First-principles data

[PBEsol] In4ZnMgO8 (space group No. 216): static relative permittivity = 10.5
[r2SCAN+rVV10] 3R-molybdenum ditelluride: minimum optical phonon frequency ω_min at the Γ point (imaginary modes negative) = 120.3 cm-1, κl,avg (300 K) = 18.07 W m-1 K-1, lattice thermal conductivity perpendicular to the c axis at room temperature = 26.02 W m-1 K-1, directionally averaged lattice thermal conductivity at room temperature without isotope scattering = 19.26 W m-1 K-1; vs experiment: MoTe2 (P63/mmc): thermal conductivity = 2.5 W/(m K) (single crystal, along c, 300 K, TDTR), thermal conductivity = 19 W/(m K) (single crystal, in the basal plane, 300 K, beam-offset TDTR)
[PBEsol] barium disulfide (space group No. 71) (remark: without LO-TO splitting): ω_max(Γ) = 470 cm-1; vs experiment: BaS2 (C2/c): highest zone-centre phonon = 474 cm⁻¹ (nanostructure, Raman)
[HSE06] Ga2CuPt (space group No. 119): calculated energy band gap = 0.00 eV
[r2SCAN+D3(BJ)-ATM+SOC] Sn2V2ZrHf (space group No. 63): formation enthalpy = -0.30 eV atom⁻¹
[WC] NbTiSi2 (space group No. 12): calculated energy band gap = 0.00 eV
[rVV10] Au4H4SeS3 (space group Cm), -1.6% biaxial strain in the (100) plane: atomic volume = 19.2 Å³ per atom
[HSEsol] LaZn2P2 (space group I4/mmm): calculated energy band gap = 0.00 eV
[vdW-DF-cx] LaYIr4 (space group F-43m) (remark: doubtful: it includes the strain energy of another functional's geometry): formation enthalpy = -0.75 eV atom⁻¹
[PBEsol] BiAl2SbO8 (space group No. 71): atomic volume = 10.7 Å³ per atom
[r2SCAN+rVV10] Ge3TeSe8 (space group R-3m): density of states N(E) averaged over approximately EF ± 0.4 eV = 0.227 states/eV per atom
[PBEsol] MgZn6Te7 (space group R3m): elastic constant C13 = 28.23 GPa, elastic constant C33 = 88.32 GPa, elastic constant C44 = 17.50 GPa, Poisson's ratio (Voigt–Reuss–Hill average) = 0.307, longitudinal sound velocity vl (polycrystalline) = 3.742 km/s, speed of sound (shear waves, polycrystal) = 1.976 km/s